First-principles data

PBEsol run on Pt2Ru2GeSi3 (Pm), on the lattice of Pt2Ni2GeSi3 finished: DOS near EF (about ±0.2 eV) = 0.580 states/eV per atom
revPBE run on ScInN2 (P3m1), at 5 GPa finished: conduction-band effective mass = 0.22 m₀
r2SCAN run on polar orthorhombic hafnia (Pca2_1) finished: calculated direct band gap = 5.163 eV [observed: HfO2 (monoclinic, P21/c): smallest direct gap 5.61 eV (powder, 300 K, diffuse reflectance)]
PBE+D3 run on AlBN2 (P-6m2) finished: ΔHf = -0.50 eV/atom
r2SCAN run on RuCoNi2 (Cc), -1.2% uniaxial strain along [100] finished: magnetization M = 1.01 Bohr magnetons per atom
PBE+D3(BJ) run on Cd3Pb3Se2Te4 (P3m1), on the lattice of Cd3Hg3Se2Te4 finished: calculated band gap = 0.26 eV
HSE06@PBE run on LaHfNO2 (Pmma) finished: calculated direct band gap = 2.500 eV [observed: LaHfNO2 (Pnma): band gap 3.35 eV]
PET-OMAD-S (machine-learned potential) run on TaNbO5 (Pm), +1.6% biaxial strain in the (001) plane, other dimensions held finished: energy difference ΔE with respect to the unstrained lattice = 11.24 meV/atom, average in-plane stress (σxx + σyy)/2 (tensile > 0) = 7.875 GPa
PET-OMat-S (machine-learned potential) run on LiFeNb2O6 (Pmm2), at 8 GPa finished: volume per atom = 11.4 A^3/atom
PBE+U run on BaMn2V2O8 (R-3) finished: volume per atom = 14.0 A^3/atom [observed: BaMn2V2O8 (I41/acd): volume 13.03 Å³/atom (diffraction)]
MACE-MPA-0 (machine-learned potential) run on Mn2As (P4/nmm), +2.4% uniaxial strain along [110] finished: energy difference ΔE with respect to the unstrained lattice = 3.997 meV/atom, uniaxial stress (tension positive) = 3.681 GPa
PBE run on Y2Ni12As7 (P-6), +2% biaxial strain in the (0001) plane finished: DOS near EF (about ±0.4 eV) = 0.635 states/eV per atom, energy difference ΔE with respect to the unstrained lattice = 7.368 meV/atom, average in-plane stress (σxx + σyy)/2 (tensile > 0) = 3.964 GPa
rVV10 run on Mn2AsBr (P3m1), at 1 GPa finished: unit cell dimension a = 3.948 Å, length of lattice vector c = 6.683 Å, ρ_calc = 4.872 g cm⁻³, average distance from each atom to its closest neighbor = 2.480 Å, shortest Mn–neighbor distance in the first coordination shell = 2.416 Å, longest Mn bond length in the first coordination shell = 2.769 Å
AM05 run on VSnS2Se2, 2D sheet, +1.5% uniaxial strain in its plane, at right angles to a shortest lattice vector finished: DOS near EF (about ±0.2 eV) = 0.501 states/eV per atom, spin polarisation of the electronic states near the Fermi level = 52.69 %, maximum local spin moment = 0.918 μB
PBEsol run on Nb2O5 (Pmmn) (remark: without LO-TO splitting) finished: maximum zone-center phonon frequency (no LO-TO splitting) = 964 cm^-1 [observed: Nb2O5 (H, P2/m): highest zone-centre phonon 995 cm⁻¹ (298 K)]
PBEsol run on In5Ga3Te8 (C2), +1.6% biaxial strain in the (100) plane (remark: doubtful: the gap is so narrow that the bands may be crossed or inverted) finished: calculated band gap = 0.11 eV